ZnGa2GeN4 (space group Pmn2_1) (temperature: 300, grain: 20) was studied in DFT (r2SCAN), where its lattice thermal conductivity along c at 300 K by the Boltzmann equation in r2SCAN equals 97.76 W/(m K). Li2NiO2 (space group P-3m1) was studied in r²SCAN+U, where its magnetic moment equals 0.00 μB/atom. indium sulfide (In2S3) (space group R-3m) was studied in DFT (r2SCAN), where its electron-phonon coupling λ with 0.1 electrons per atom in r2SCAN equals 0.31, its logarithmic mean energy of the phonons that couple with 0.1 electrons per atom in r2SCAN equals 18.1 meV, its superconducting temperature by anisotropic theory with 0.1 electrons per atom in r2SCAN equals 0.1 K and its superconducting temperature with 0.1 electrons per atom in r2SCAN equals 0.1 K. Within DFT (r2SCAN), SrO2 (space group I4/mmm) is found to have a bulk modulus of 87 GPa. BaNiGe (space group Pnma) was studied in r²SCAN+rVV10, where its bulk modulus equals 49 GPa. Within DFT (r2SCAN), Ba3Sn2N2 (space group P2_1/m) is found to have a product of λ and the phonons' mean square energy in r2SCAN of 141 meV² and a logarithmic mean energy of the phonons that couple in r2SCAN of 14.8 meV. Within DFT (r2SCAN), Y4Ga2O9 (11-1) (space group P2_1/c) is found to have a surface energy of 1.24 J/m2. Ga4V2O9 (space group P-3c1) was studied in r²SCAN+U, where its theoretical band gap equals 1.03 eV. La4Pt3 (space group R-3c) was studied in DFT (r2SCAN), where its formation energy equals -1.13 eV/atom. Fe3Zn (space group Cmmm) was studied in DFT (r2SCAN), where its density equals 7.93 g/cm³, its energy above competing phases equals 10 meV/atom, its cohesive energy equals 3.87 eV/atom and its states at Fermi level equals 0.36 per eV per atom. Within strained cells' levels (r²SCAN, without spin-orbit coupling), GeSe2 (space group Fdd2) is found to have an electrons' deformation potential of 0.9 eV. Within rev-vdW-DF2, silver nitrate (AgNO3) (space group R3c) is found to have a formation energy of -0.32 eV/atom. When AgNO3 (Pbca) is measured, the formation enthalpy is -124.4 kJ/mol (298 K). weberite-type La3TaO7 (space group Cmcm) was studied in r²SCAN with the gap of HSE06, with independent particles, where its highest principal long-wave refractive index equals 2.06 and its energy of the single oscillator that stands for its dispersion equals 9.3 eV. double perovskite Sr2DyTaO6 was studied in r²SCANh, where its static dielectric constant equals 26.0. Experimentally, SrDy0.5Ta0.5O3 (alloy) has a static permittivity of 28 (ceramic, microwave frequency). Y3AuAl3 (space group Cmcm) was studied in DFT (r2SCAN), where its spin polarisation of the current, negative for the minority spin equals 0.00 %, its lowest plasma frequency of any direction equals 2.28 eV, its highest plasma frequency of any direction equals 2.73 eV, its resistivity times mean free path equals 24.0 10⁻¹⁶ Ω m², its resistivity times mean free path, along the best axis equals 20.3 10⁻¹⁶ Ω m² and its resistivity times mean free path, along the worst axis equals 29.8 10⁻¹⁶ Ω m². AgTa3O8 (space group P21/c) was studied in DFT (r2SCAN), where its volume equals 12.5 Å³/atom. Within hybrid DFT (HSE06), CuZn2AlS4 (space group I-42m) is found to have a formation energy of -0.98 eV/atom. Within DFT (r2SCAN), Fe3Al2B2 (111) (space group Cmmm) is found to have a surface energy of 1.91 J/m2. Sr5Sn2P6 (space group Pbam) was studied in AMSET without the carriers' screening of phonons (r²SCAN's bands fitted to HSE06's, with spin-orbit coupling), where its share of polar phonons in the pure crystal's scattering of holes at 600 K equals 93 %, its ratio of the best axis's peak power factor with holes at 600 K by AMSET to the worst axis's at that doping equals 10.5, its peak power factor with holes at 600 K by AMSET along the best axis equals 19.7 μW/(cm K²), its conductivity with 10¹⁹ holes per cm³ at 600 K by AMSET equals 21 S/cm and its mobility with 10¹⁹ holes per cm³ at 600 K by AMSET equals 13 cm²/(V s). Ra2MnS3 (space group Pnma) was studied in hybrid DFT (HSE06), where its theoretical least direct gap equals 2.96 eV. Within DFT (r2SCAN), Ba2ZnTeO6 (space group R-3m) is found to have a magnetic moment of 0.00 μB/atom. alpha-BaZn2As2 (space group Pnma) was studied in hybrid DFT (HSE06), where its theoretical least direct gap equals 0.73 eV and its theoretical band gap with spin-orbit coupling equals 0.66 eV. Experiment gives BaZn2As2 (tetragonal ThCr2Si2-type (beta), I4/mmm) a band gap of 0.23 eV (ceramic, four-probe dc conductivity). SrLa2Te4 (space group I-42d) was studied in Boltzmann equation in r²SCAN, where its share of the lattice thermal conductivity that is tunnelling between modes at 300 K by the Boltzmann equation in r2SCAN equals 17.34 %, its ratio of the lattice thermal conductivity in r2SCAN at 300 K in the best direction to that in the worst equals 1.03, its lattice thermal conductivity in r2SCAN at 300 K in the worst direction equals 1.02 W/(m K), its mean width of the phonons, as a share of their frequency, in r2SCAN at 300 K equals 1.9 % and its mean lattice thermal conductivity at 300 K by the Boltzmann equation in r2SCAN equals 1.03 W/(m K). Within DFT (r2SCAN), Cu5Sn2 (space group Cmcm) is found to have a formation energy of 0.04 eV/atom.